First-principles data

Task: estimate the MACE-MPA-0 (machine-learned potential) result for TaVB₄ [Pmma, No. 51].
Answer: bulk modulus B 298 GPa

Q: What does SevenNet-0 (machine-learned potential) give for V₅Ru [P4/mmm, No. 123] (remark: without LO-TO splitting)?
A: The top zone-centre optical mode is 267 cm-1.

Q: What does r2SCAN+rVV10 give for bcc Cr?
A: The V/N is 11.1 A^3/atom.
Experiment gives it a volume of 11.99 Å³/atom (diffraction).

Task: estimate the HSE result for BaRu2SbP [I4mm].
Answer: min. optical phonon freq. at Γ (imag. as negative) 80.57 cm-1